Calculations on TlGaBi2 (space group P-4m2) with TPSS yield an average Fermi velocity of 6.363 10⁵ m/s. Calculations on Sn7Si5 (space group C2) with DFT (PBE) (remark: doubtful: the gap is so narrow that the bands may be inverted) yield an average electron effective mass of 0.16 m_e. Calculations on MnP-type IrSi with DFT (PBEsol) yield a volume per atom of 14 Å^3/atom. Experimentally, it has a volume of 13.99 Å³/atom (diffraction). Calculations on SnGeSe4 (space group Cmmm) with DFT (PBE) yield a volume per atom of 27 Å^3/atom. With PBE+D3(BJ), we obtain for BiSb2Te3 (space group P3m1) an E_f of -0.1 eV per atom. With DFT (r2SCAN), we obtain for a 2D form of W2MoReSeS7 a density of states within about 0.2 eV of the Fermi energy of 0.239 states/eV per atom, a spin polarisation in the vicinity of the Fermi level of 55.33 % and a maximum spin magnetic moment on a single atom of 0.498 μ_B. With SevenNet-0 (machine-learned potential), we obtain for Ba2SnTiO6 (space group P4mm) a volume per atom of 14 Å^3/atom. Calculations on Rb2Li2TeSe3 (space group P3m1) (at 0.5 GPa) with WC yield a computed direct band gap of 0.615 eV. With DFT (LDA), we obtain for a 2D form of InGe2SbS5 (+3.6% equibiaxial in-plane strain) a hole conductivity effective mass (directional harmonic mean) of 0.521 m_e. Calculations on RbSrBr2I (space group P4/mmm) with DFT (PBE) yield a lowest optical phonon frequency at Γ (imaginary shown as negative) of -36.60 1/cm. Calculations on Sm2NbVO8 (space group I-4) with SevenNet-0 (machine-learned potential) yield a bulk modulus B of 124 GPa. With DFT (PBEsol), we obtain for NaLiGa2Se4 (space group C222_1) ([010] axis strained uniaxially by +0.5%) a unit cell dimension a of 9.197 Å, a b-axis length of 9.697 Å, a lattice constant c of 9.160 Å, a volumetric mass density of 3.945 g/cm3, a mean nearest-neighbor separation of 2.463 Å and a min. Li–1NN distance of 2.556 Å. With HSE06@PBE, we obtain for Mg3S2Se (space group I-4m2) a computed band-gap energy of 3.9 eV. With WC, we obtain for wurtzite SiGe (space group P6_3mc) (remark: doubtful: it includes the strain energy of another functional's geometry) a total energy with respect to the P-6m2 structure of -0.61 meV atom⁻¹. With DFT (PBE), we obtain for BaNi4Cu5Ge4 (space group I4/mcm) a unit cell dimension a of 8.246 Å and a lattice constant c of 12.06 Å. Calculations on PbCdSSe (space group P3m1) (+1% uniaxial strain along [11-20], other dimensions held) with DFT (PBEsol) (remark: doubtful) yield an average electron effective mass of 0.27 m_e.